compound & symmetry & system & method & remark & result & measured \\
\hline
La2Sc3P4As & Imm2, orthorhombic & +0.8% (010) biaxial strain & DFT (PBEsol) & - & lowest optical phonon frequency at Γ (imaginary shown as negative) 58.26 cm^-1 & - \\
Be3Mg2CdSe6 & C2, monoclinic & - & TM & - & formation enthalpy -0.8 eV/atom & - \\
Ca3Ru2Au & P4/mmm, tetragonal & - & MACE-MPA-0 (machine-learned potential) & - & lowest optical phonon frequency at Γ (imaginary shown as negative) 49.24 cm^-1 & - \\
Mg2Hg2SeTe3 & P-4m2, tetragonal & - & DFT-LDA & - & directional harmonic mean hole mass ⟨1/mh*⟩⁻¹ 0.182 m₀ & - \\
NaCuC2 & P4/mmm, tetragonal & - & rev-vdW-DF2 & - & atomic volume 17 Å³ per atom & - \\
La4Zn4As3P & Imm2 & - & r2SCAN meta-GGA & - & mass density 6.709 g/cm3; avg. NN distance rNN 2.668 Å; unit-cell parameter a 4.180 Å; lattice parameter b 17.57 Å; lattice parameter c 7.234 Å; average distance from As to its 3 nearest neighbors 2.426 Å & - \\
Zr5CN4 & P-6m2, hexagonal & lattice parameters set to Nb5CN4 values & HSE06 hybrid DFT & - & calculated energy gap 0.0 eV & - \\
SrAlGaTe4 & I222 & - & DFT (PBEsol) & doubtful & static dielectric constant 14 & - \\
Rb2ZrCl2Br4 & C2/m, monoclinic & lattice parameters set to Rb2TiCl2Br4 values & r2SCAN meta-GGA & without LO-TO splitting & ω_max(Γ) 312 cm^-1 & - \\
Na3TeF & Pm-3m, cubic & ε_[111] = +3.6%, uniaxial & r2SCAN meta-GGA & - & unit-cell parameter a 4.703 Å; mass density 3.446 g/cm3; avg. NN distance rNN 2.536 Å; shortest bond length from F to its first coordination sphere 2.351 Å; largest F–ligand distance in the first coordination shell 2.351 Å; ⟨ε⊥⟩ -0.708 % & unstrained Na3TeF (Pm-3m): a = 4.703 Å (powder, X-ray diffraction) \\
NaLiCdSnS3Se & P1 & - & PET-OMat-S+D3(BJ) (machine-learned potential) & - & θD from the mean sound velocity 182.5 K & - \\
Bi2GeO5 & Cmc21 & - & r2SCAN meta-GGA & - & unit-cell parameter a 15.72 Å; lattice parameter b 5.519 Å; lattice parameter c 5.401 Å; mass density 8.088 g/cm3; avg. NN distance rNN 1.956 Å; shortest bond length from Ge to its first coordination sphere 1.730 Å & a = 15.667, b = 5.493, c = 5.376 Å (diffraction, on the paper's own axes) \\